We ran r²SCAN+U on Cs3Cd2PuCl9 (P-3m1) and found that its E$_{form}$ is -1.96 eV/atom.
When SrRhN (P4$_2$/mmc) is calculated with HSE06, the computed band gap is 0.00 eV.
We ran r2SCAN on MgZn$_5$Ga$_6$ (P2/m) and found that its avg. Bader charge (Mg) is 1.57 e, its avg. Bader charge (Zn) is 0.00 e and its avg. Bader charge (Ga) is -0.26 e.
We ran r²SCAN + SOC on TaOBr$_2$ (C2/m) and found that its energy separation of the spin-split valence bands is 0.00 meV, its linear-in-k valence-band spin-splitting parameter is 0.00 eV Å, its conduction band spin-splitting energy is 0.00 meV and its conduction-band spin-splitting constant α is 0.00 eV Å.
We ran r²SCAN + SOC on SrAs$_2$S$_4$ (P1) and found that its band gap E$_g$ including spin-orbit coupling (r2SCAN) is 1.54 eV.
We ran r²SCAN+rVV10 on C$_6$H$_{18}$MgN$_4$O$_{12}$S$_2$ (P$\bar{1}$) and found that its shortest Mg–O distance is 2.04 Å.
We ran r²SCAN + SOC on TiF4 (P21/c) and found that its energy separation of the spin-split valence bands is 0.00 meV, its linear-in-k valence-band spin-splitting parameter is 0.00 eV Å, its conduction band spin-splitting energy is 0.00 meV and its conduction-band spin-splitting constant α is 0.00 eV Å.
When InSiTe3 (C2/m) is calculated with r²SCAN+rVV10, the hole density-of-states effective mass is 1.1 m_e, the hole effective density of states (Nv) at room temperature is 3e+19 cm^-3 and the energy offset between the first and second valence bands is 0.04 eV.
We ran r²SCAN+rVV10 on PdI2Br (No. 59) and found that its visible light transmittance of a 10 nm film is 60 %, its hyperbolic bandwidth is 0.51 eV and its absorptive part ε$_2$ of the interband dielectric function averaged from 800 to 2500 nm is 16.
When antimony(III) fluoride (Ama2) is calculated with r²SCAN+rVV10, the principal EFG component V$_{zz}$ at the Sb site is -35.8 ×10²¹ V/m², the antimony electric field gradient (EFG) asymmetry parameter is 0.03, the absolute value of the nuclear quadrupole coupling constant of antimony is 470 MHz and the highest-frequency Sb NQR line is 141 MHz. As measured, it has a field gradient asymmetry of 0.052 (for Sb, at 298 K, by nuclear quadrupole resonance) and a quadrupole coupling of 527.1 MHz (for Sb, for ¹²¹Sb, at 298 K, by nuclear quadrupole resonance).
When CuRhSe$_4$ (P2/m) is calculated with HSE06, the computed band gap is 0.00 eV.
When Ge$_7$F$_{16}$ (Cc) is calculated with r²SCAN+rVV10 shifted to the HSE06 gap, the refractive index in the long-wavelength limit is 1.69, the electronic dielectric constant is 2.84, the index of refraction n for 589 nm light is 1.72, the long-wavelength Δn is 0.038, the double refraction for 589 nm light is 0.044 and the V-number is 35.
We ran r²SCAN+rVV10 on C$_{12}$H$_{11}$BrO$_4$ (P$\bar{1}$) and found that its average Bader volume of C is 9.1 Å^3, its average Bader volume of H is 5.8 Å^3, its average Bader volume of O is 14.7 Å^3 and its average Bader volume of Br is 36.1 Å^3.
We ran r2SCAN on Sc2CoSn2 (C2/m) and found that its N(E$_F$) including spin-orbit coupling is 0.44 per eV per atom.
When C$_{10}$H$_{20}$MgO$_{12}$ (P$\bar{1}$) is calculated with r2SCAN, the r²SCAN bandgap excluding SOC is 3.40 eV.
When K$_5$Te$_3$ (I4/m) is calculated with r²SCAN+rVV10, the stiffness matrix element C$_{11}$ is 33.8 GPa, the stiffness matrix element C$_{12}$ is 12.0 GPa, the stiffness matrix element C$_{13}$ is 9.8 GPa, the stiffness matrix element C$_{33}$ is 32.0 GPa, the stiffness matrix element C$_{44}$ is 10.0 GPa and the stiffness matrix element C$_{66}$ is 14.1 GPa.